First-principles data

PBEsol gives Zr₂ScC₃ (I4/mmm, #139) a DOS near E_F (about ±0.2 eV) of 0.319 states/eV per atom.
r²SCAN predicts that Si-III has a mean atomic volume of 18.3 A^3/atom. Measurements on it find a volume of 18.26 Å³/atom (diffraction).
LDA gives AlGa₄P₅ (R3m, #160) a bulk elastic modulus of 90 GPa.
LDA gives the (11-20) GaScN₂ surface (R-3m, #166) (film 4.6 angstroms in thickness) an average nearest-neighbour interatomic distance of 2.019 Å, a film thickness t from the outermost nuclear positions of 3.065 Å and a minimum nearest-neighbour distance of 1.964 Å.
EAM (force field) gives the (110) AlFeCo₂ surface (P4/mmm, #123) (film 4.0 angstroms in thickness) a surface energy per unit area of 1.66 J/m2.
HSE06@PBE gives the (0001) surface plane of low quartz (SiO₂) (film 9.1 angstroms in thickness) an E_vac − E_VBM of 9.76 eV. Measurements on SiO2 (amorphous) find an ionisation energy of 9.4 eV.
MACE-MPA-0 (machine-learned potential) gives the (11-20) surface of MgZnO2 (R-3m) (5.9 Å film) a surface energy per unit area of 1.66 J/m2.
PBE gives a niobium dopant on a molybdenum site (site 3 of 4) in RuMo₇N₈ (P-3m1, #164) (doped with 14.3% niobium) a DOS near E_F (about ±0.4 eV) of 0.471 states/eV per atom.
PBEsol gives the (100) PbCsBr₃ surface (I4/mcm, #140) (film 16.2 angstroms in thickness) a surface energy per unit area of 0.13 J/m2.
LDA gives a sheet of Bi₂Sb₂SeTe₅ (Pm, #6) (layer number N = 1) an EA of 4.64 eV.
PET-OMAD-S (machine-learned potential) predicts that a neutral missing carbon atom (next to 4 Hf and 2 Zr) in ZrHfC₂ (P4/mmm, #123) (vs. pure elements, 32 atoms/cell) has a defect formation energy of 1.35 eV.
rev-vdW-DF2 gives a sheet of tetragonal SnO (4-layer) an EA of 3.95 eV. In experiments on SnO (P4/nmm), the electron affinity is 3.8 eV (printed film about 4 nm thick, UPS).
PBEsol predicts that the (010) surface of Ga3P2As (Cm) (5.8 Å film) has an E_vac − E_VBM of 5.29 eV.
r²SCAN predicts that Rh₃Pt₅ (I4/mmm, #139) (-0.5% biaxial strain in the (001) plane) has a DOS near E_F (about ±0.4 eV) of 1.529 states/eV per atom.
r²SCAN predicts that a bromine dopant on a tellurium site (next to 3 W) in WTaTe₄ (P-6m2, #187) (25% Br doping, -3% biaxial strain in the (0001) plane) (remark: doubtful) has a DOS near E_F (about ±0.4 eV) of 0.867 states/eV per atom.
PET-MAD-S 1.6+D3(BJ) (machine-learned potential) gives BiSbSeTe₂ (R3m, #160) a formation enthalpy of -0.26 eV per atom.